compound	space group	system	method	remark	result	experimental value
BaRhGa3	I4mm	-	HSE06 hybrid DFT	doubtful: it includes the strain energy of another functional's geometry	enthalpy of formation -0.57 eV per atom	-
NiCuTe	F-43m	-	r2SCAN+rVV10	-	theoretical band-gap energy 0.00 eV	-
CaCdF₄	I4₁/amd	-	HSE06 hybrid DFT	-	theoretical band-gap energy 6.58 eV	-
21R-carborundum	R3m	+2.4% uniaxial strain along [1-100]	Tersoff (force field)	-	volume 10.5 A^3/atom	unstrained SiC (P3m1): volume = 10.34 Å³/atom (diffraction)